First-principles data

[DFT (r2SCAN)] ZrCu3S4 (P-43m): ρ = 3.991 g/cm³, mean nearest-neighbour distance = 2.397 Å, a = 5.547 Å, Cu-site bond length averaged over the 4 nearest neighbours = 2.400 Å
[DFT (LDA)] RbRhSe2 (R-3m): hole effective mass (harmonic mean over directions) = 1.015 m_e
[DFT (LDA)] LiAlS2 (I-42d): polycrystalline shear modulus in the Voigt-Reuss-Hill approximation = 23.02 GPa, polycrystalline Young's modulus (Hill) = 60.27 GPa, second-order elastic constant C11 = 73.13 GPa, second-order elastic constant C12 = 35.88 GPa, second-order elastic constant C13 = 46.60 GPa
[HSE06+D3(BJ)] C4H10Se (P1): theoretical bandgap = 4.7 eV
[PET-OMat-S (machine-learned potential)] rhombohedral LaAlO3 (R-3c), -1% biaxial strain in the (10-10) plane: mean atomic volume = 11 Å³/atom [measured: unstrained LaAlO3 (R-3c): volume = 11.05 Å³/atom (diffraction)]
[HISS+SOC] ordered WS1.5Se0.5 (R3m), ordered R3m structure with 15% unlike-atom pairs (remark: doubtful: it includes the strain energy of another functional's geometry): energy measured from that of the R3m ordering with an unlike-pair fraction of 20% = 0.926 meV atom⁻¹
[DFT (LDA)] PbNi2Br6 (P-31m): magnetization M = 0.4 μB/atom
[HSE12] Ni5GaP (P4/mmm), biaxially strained by +1.6% in the (100) plane: DOS near E_F (about ±0.2 eV) = 0.088 states/eV per atom, strain energy per atom = 5.092 meV atom⁻¹, average in-plane stress (σ_xx + σ_yy)/2 (tensile > 0) = 4.160 GPa